Simulation summary

| crystal | symmetry | case | functional | remark | highest zone-center phonon [cm⁻¹] | measured |
|---|---|---|---|---|---|---|
| ordered Cd0.25Zn0.75Te | P-43m, No. 215 | in the PbZn3Te4 lattice | PBEsol | without LO-TO splitting | 155 | - |
| Se4Sr | Cmmm, No. 65 | - | MACE-MPA-0 (machine-learned potential) | without LO-TO splitting | 262 | - |
| Nb2RuCu | P4/mmm | - | HISS | without LO-TO splitting | 268 | - |
| KPZn | P63/mmc, No. 194 | - | PBEsol | without LO-TO splitting | 330 | - |
| AuPtRhTi | Pmmm, No. 47 | in the ZrRhPtAu lattice | PBEsol | without LO-TO splitting | 175 | - |
| CoNi7 | Fm-3m, No. 225 | in the CoIr7 lattice | HISS | doubtful; without LO-TO splitting | 192 | - |
| C3Ca4Ir2NPt2 | Fmmm, No. 69 | in the Sr4Ir2Pt2C3N lattice | PBEsol | without LO-TO splitting | 960 | - |
| Al2AsGa2N3 | Cmm2, No. 35 | - | PET-OMAD-S (machine-learned potential) | without LO-TO splitting | 590 | - |
| AgAuBr2Cl2 | P-1, No. 2 | (001)-plane biaxial strain: -4.5% | rVV10 | without LO-TO splitting | 315 | - |
| ordered FeSn0.5Ge0.5 | Fm-3m, No. 225 | in the Fe2AlGe lattice | r2SCAN | without LO-TO splitting | 303 | - |
| CoGeNiSi | Pmc21, No. 26 | - | SevenNet-0 (machine-learned potential) | without LO-TO splitting | 357 | - |
| MoO6Ra2Y | Fm-3m, No. 225 | (001)-plane biaxial strain: +0.75% | PET-MAD-S 1.6 (machine-learned potential) | without LO-TO splitting | 652 | - |
| Pb4SnS4Se | R-3m | +2% biaxial strain in the (0001) plane | r2SCAN | without LO-TO splitting | 225 | - |
| magnesium telluride | P42/mnm, No. 136 | - | LDA+U+SOC | without LO-TO splitting | 278 | - |
| PdPt2Sc2Zr | C2/c, No. 15 | +2% (001) biaxial strain, out-of-plane dimension fixed | PBEsol | without LO-TO splitting | 223 | - |
| KHg2BSe2S2 | Pmn21 | - | r2SCAN | without LO-TO splitting | 651 | - |
| ordered W0.25Mo0.75Se2 | P-6m2, No. 187 | uniaxial [11-20] strain of +0.75% | PET-OMAD-S+D3(BJ) (machine-learned potential) | without LO-TO splitting | 357 | - |
| BiSeZr | Immm, No. 71 | - | PBEsol | without LO-TO splitting | 222 | - |
| InGaSe2 | R3m | - | LDA | without LO-TO splitting | 198 | - |
| R-Nb2O5 | C2/m | +1.8% shear strain between [010] and [001] | r2SCAN | without LO-TO splitting | 826 | unstrained Nb2O5 (N, C2/m): highest zone-centre phonon = 995 cm⁻¹ (298 K) |
| Pb4PtS4Se | R-3m, No. 166 | - | r2SCAN | without LO-TO splitting | 248 | - |
| Cl6CsInK2 | R3, No. 146 | - | LDA | without LO-TO splitting | 270 | - |
| Cd2HgSSe2 | Cmc21, No. 36 | - | PBEsol | without LO-TO splitting | 271 | - |
| ordered Ge0.3Si0.7 | R3m, No. 160 | (0001)-plane biaxial strain: -0.75% | Tersoff (force field) | without LO-TO splitting | 527 | Ge0.3Si0.7 (alloy, Fd-3m): highest zone-centre phonon = 499 cm⁻¹ (film, Raman) |
| GeGa4STe6 | P-3m1 | - | r2SCAN+rVV10 | without LO-TO splitting | 201 | - |
| lithium bisulfide | Ama2, No. 40 | - | LDA | without LO-TO splitting | 2487 | - |
| Cr2MgO6Sn | R3, No. 146 | - | PBEsol | without LO-TO splitting | 611 | - |
| GaInPSb | P21/m, No. 11 | - | HSE06 | without LO-TO splitting | 334 | - |
| B2S6SnTi | R-3, No. 148 | +1% (0001) biaxial strain, out-of-plane dimension fixed | r2SCAN | without LO-TO splitting | 799 | - |
| F6NiSn | R-3, No. 148 | at a pressure of 2.5 GPa | HSE06 | without LO-TO splitting | 632 | - |
| beta-plumbous oxide | - | - | optB86b-vdW | without LO-TO splitting | 410 | - |
| Cr2Ga | I4/mmm, No. 139 | - | GAM | without LO-TO splitting | 363 | - |